{"formula": "SnPtS4", "sg": "P2/m", "case": "two-dimensional crystal, 1L", "xc": "LDA", "ionization energy [eV]": 6.2}
{"formula": "cubic aluminum antimonide(110) surface", "case": "10.9 Å slab", "xc": "r2SCAN", "ionization energy [eV]": 5.1, "experiment": "ionisation energy = 5.22 eV ((110) face)"}
{"formula": "rutile GeO2", "sg": "P42/mnm", "case": "(001) surface, 5.8 Å film", "xc": "PBE", "ionization energy [eV]": 8.1}
{"formula": "Ga3PAsSb(010) surface", "sg": "Cm", "case": "6.2 Å slab", "xc": "PBE", "ionization energy [eV]": 5.0}
{"formula": "SnSeS(110) surface", "sg": "Imma", "case": "5.3 Å slab", "xc": "HSE06@PBE", "ionization energy [eV]": 6.3}
{"formula": "NiSO", "sg": "R3m", "case": "two-dimensional crystal, 1L", "xc": "rSCAN", "remark": "doubtful", "ionization energy [eV]": 5.9}
{"formula": "magnesium phosphide(111) surface", "sg": "Pn-3m", "case": "10.4 Å slab", "xc": "r2SCAN", "ionization energy [eV]": 4.3}
{"formula": "Ge2TeS", "case": "sheet", "xc": "SCAN", "ionization energy [eV]": 4.5}
{"formula": "gallium selenide", "case": "neutral Se monovacancy (V_Se) in a sheet, 36-atom host supercell", "xc": "LDA", "remark": "doubtful", "ionization energy [eV]": 5.5}
{"formula": "ZrSSe", "sg": "P3m1", "case": "two-dimensional crystal, 2 layers thick", "xc": "PBE+D3(BJ)", "remark": "doubtful", "ionization energy [eV]": 5.8}
{"formula": "quartz (silica)", "sg": "P3121", "case": "(0001) surface, 5.5 Å slab", "xc": "HSE06@PBE", "ionization energy [eV]": 9.6, "experiment": "SiO2 (amorphous): ionisation energy = 9.4 eV"}
{"formula": "LiC(010) surface", "sg": "Immm", "case": "16.9 Å slab", "xc": "PBE+D3(BJ)", "ionization energy [eV]": 6.2}